First-principles data

Compound  Symmetry  Case  Method  Average volume per atom [Å^3/atom]  measured
ZnSiO3  R32  +3% uniaxial strain along [11-20]  DFT-PBEsol  9  unstrained ZnSiO3 (C2/c): volume = 11.05 Å³/atom (diffraction)
2H-SnS2  P-3m1  +0.8% biaxial strain in the (0001) plane  MACE-MPA-0+D3(BJ) (machine-learned potential)  22  -
LiF  Fm-3m  -  DFT-PBEsol  8  volume = 8.17 Å³/atom (diffraction)
LiGaO2 (lithium metagallate)  P4/mmm  +0.8% uniaxial deformation along [001]  DFT (LDA)  8  unstrained LiGaO2 (Pna21): volume = 10.75 Å³/atom (diffraction)
Sb3As  R-3m  (0001) in-plane biaxial strain of +3%  DFT (LDA)  28  -
Co3Te4  Fd-3m  -  SevenNet-l3i5 (machine-learned potential)  21  -
Cr3Fe3GaBi  Pm  -3% uniaxial deformation along [100]  PET-OMat-S (machine-learned potential)  14  -
TaVSe5  Pm  -  PET-OMAD-S (machine-learned potential)  28  -